Computed values

- K4Cr2O7 (C2, no. 5): r²SCAN+U computed bandgap energy 0.67 eV
- FePaV2O6 (P1, no. 1): DFT-HSE06 computed bandgap energy 1.79 eV
- K4PaO5 (P-1): DFT-HSE06 computed bandgap energy 1.04 eV
- tetragonal CsN3: DFT-HSE06 computed bandgap energy 5.49 eV
- Ag5BiCl12 (P-1, no. 2): r²SCAN+rVV10 computed bandgap energy 0.15 eV
- C10H18FNO3 (P21, no. 4): DFT-HSE06 computed bandgap energy 6.54 eV
- Sc3AsP2 (Pnma): DFT-HSE06 computed bandgap energy 0.00 eV
- BiRhO3 (Cmcm, no. 63): DFT-HSE06 computed bandgap energy 1.98 eV; vs lab value: BiRhO3 (Pnma): band gap 1.3 eV (powder, diffuse reflectance)
- Rb2Sn2Te3 (C2/c, no. 15): r²SCAN+rVV10 computed bandgap energy 0.78 eV
- K3Tl2InO6 (C2/m, no. 12): DFT-HSE06 computed bandgap energy 2.43 eV
- Hf2MoFe3 (R-3m, no. 166): DFT-r2SCAN computed bandgap energy 0.00 eV
- Nb2NiS5 (Cmcm, no. 63): DFT-HSE06 computed bandgap energy 0.33 eV
- Cs2PaMo3O12 (R-3m): DFT-HSE06 computed bandgap energy 0.00 eV
- Ba8Bi5As (I-4): DFT-HSE06 computed bandgap energy 0.00 eV
- MgZrIn (Amm2, no. 38): DFT-r2SCAN computed bandgap energy 0.00 eV
- Sc2ZrNi4Si4 (Immm, no. 71): DFT-r2SCAN computed bandgap energy 0.00 eV